Simulation summary

Crystal	Space group	System	Theory	Remark	Result	measured
carborundum	Pnnm, orthorhombic	at 3 GPa	r2SCAN	-	length of lattice vector a 5.068 Å; lattice constant b 5.526 Å; unit-cell edge length c 3.057 Å; density ρ 3.111 g/cm³; average nearest-neighbor distance 1.746 Å; minimum first-shell coordination distance d_min of C 1.604 Å	SiC (moissanite (hexagonal), P63mc) at ambient pressure: density = 3.2 g/cm³
PdSe2Cl6	P-1, triclinic	at 4 GPa	rVV10	-	cell volume per atom 22.9 Å3/atom	PdSe2Cl6 (C2/c) at ambient pressure: volume = 26.91 Å³/atom (diffraction)
Ir2In2B	Immm, orthorhombic	at 4.5 GPa	HSE06	without LO-TO splitting	highest Γ-point phonon frequency 643 cm^-1	-
RbHg2InSe4	I222, orthorhombic	-	LDA	-	formation energy from the elements -0.55 eV/atom	-
ordered MgSe0.5Te0.5	I-42d, tetragonal	-	r2SCAN	-	cell volume per atom 29.8 Å3/atom	-
AgCu2	I4/mmm, tetragonal	-	r2SCAN	-	electronic DOS in a window of about ±0.2 eV centered on the Fermi energy 0.288 states/eV per atom; Drude plasma energy ħω_p averaged over directions 8.723 eV; in-plane Drude plasma frequency 8.765 eV; unscreened plasma frequency along c 8.639 eV; product of resistivity and electron mean free path, averaged over directions 7.731 10⁻¹⁶ Ω m²; basal-plane resistivity scaling figure of merit (ρ0λ) 7.529 10⁻¹⁶ Ω m²	-
TaP2	P6/mmm	-	PET-MAD-S 1.6 (machine-learned potential)	doubtful: it relaxed to a cell whose proportions differ from the given one's by over 8%; without LO-TO splitting	highest Γ-point phonon frequency 245 cm^-1	-
B1 strontia	-	+1.5% uniaxial strain along [001]	r2SCAN	-	frequency of the lowest Γ-point optical mode (negative values denote imaginary frequencies) 181.6 cm^-1	-